monoclinic Ba2CaTaO6 (C2/m), -0.5% biaxial strain in the (001) plane by r²SCAN => a 10.36 Å, b-axis lattice constant 5.974 Å, lattice parameter c 6.060 Å, density ρ 6.399 g cm⁻³, mean distance to the closest neighbouring atom 2.169 Å, minimum distance from Ta to its nearest neighbors 1.988 Å
monoclinic manganese metagermanate (C2/c), spins ferromagnetic by r²SCAN => a 9.925 Å, b-axis lattice constant 9.255 Å, lattice parameter c 5.282 Å, density ρ 4.908 g cm⁻³, mean distance to the closest neighbouring atom 1.821 Å, conventional unit cell angle β 101.7 deg [observed: MnGeO3 (C2/c): a = 9.914, b = 9.273, c = 5.274 Å (298 K, neutron powder diffraction, on the paper's own axes); MnGeO3 (orthopyroxene, Pbca): density 4.777 g/cm³ (calculated from lattice constants, X-ray diffraction)]